Computed values

PET-MAD-S 1.6 (machine-learned potential) run on hexagonal WO3 (P6/mmm) finished: atomic volume = 14.9 Å³/atom; vs observed: volume = 14.99 Å³/atom (diffraction)
PBEsol run on ScBN2 (P3m1) (remark: doubtful) finished: effective mass of electrons = 0.91 m0
MACE-MPA-0 (machine-learned potential) run on MgZr₂As₃Cl (P4/mmm) finished: bulk modulus B = 66 GPa
PBEsol run on B8 MnO finished: magnetic moment = 0.00 μ_B/atom
optB88-vdW run on SnCdZn₂O₄ (Pm) finished: E_f = -1.51 eV atom⁻¹
r²SCAN run on InCu7O4 (C2/m) finished: lattice parameter a = 6.384 angstrom, cell parameter along the b axis = 5.997 angstrom, cell length c = 9.062 angstrom, ρ_calc = 6.063 g/cc, mean nearest-neighbour distance = 1.890 angstrom, angle between the a and c axes of the conventional cell = 100.0 degrees
PBE run on GaN, P = 2.5 GPa finished: lattice parameter a = 3.204 angstrom, cell length c = 5.219 angstrom, ρ_calc = 5.994 g/cc, mean nearest-neighbour distance = 1.958 angstrom, distance from nitrogen to the closest atom in its first coordination shell = 1.958 angstrom, first-shell N bond distance (max.) = 1.966 angstrom; vs observed: GaN (P63mc) at ambient pressure: a = 3.18, c = 5.166 Å (300 K); GaN (wurtzite, P63mc) at ambient pressure: density = 6.1 g/cm³ (300 K)
r²SCAN run on Hf3ZrO8 (P-42m), -1.5% biaxial strain in the (001) plane finished: ε⊥ (normal to the (001) plane) = 0.723 %
LDA run on PtRhCo₂ (P2/m) finished: magnetic moment = 1.11 μ_B/atom
r²SCAN run on cuprite (Cu₂O), ε_[111] = +2%, uniaxial finished: calculated smallest direct gap = 0.789 eV; vs observed: unstrained Cu2O (Pn-3m): band gap = 2.0 eV (bulk)
GFN1-xTB (tight binding) run on ordered Sn₀.₁Ge₀.₁Si₀.₈ (R3m), (0001) in-plane biaxial strain of +1.5%, no out-of-plane cell relaxation finished: calculated bandgap energy = 0.17 eV
AM05 run on ordered In₀.₅Ga₀.₅N (P3m1), -3% equibiaxial strain in (11-20) finished: effective mass of electrons = 0.07 m0
PET-OMat-S (machine-learned potential) run on In5As2Sb3 (R3m) finished: c44 = 15.85 GPa, VRH Poisson's ratio = 0.299, HV (empirical estimate) = 2.798 GPa, longitudinal acoustic velocity (polycrystalline average) = 3.470 km/s, polycrystalline shear wave velocity = 1.859 km/s, ΘD (elastic) = 191.3 K
PBE+D3(BJ) run on CuSbSe₂ (R-3m) finished: density of states N(E) averaged over approximately EF ± 0.2 eV = 0.234 states/eV per atom, ⟨vF⟩ = 6.266 10⁵ m/s
LDA run on BiBr3 (P6322), -3% biaxial strain in the (0001) plane finished: atomic volume = 31.0 Å³/atom; vs observed: unstrained BiBr3 (C2/m): volume = 36.37 Å³/atom (diffraction)
PBEsol run on ordered Cd₀.₅Zn₀.₅O (Pmc2₁) (remark: doubtful: it includes the strain energy of another functional's geometry) finished: E_f = -1.21 eV atom⁻¹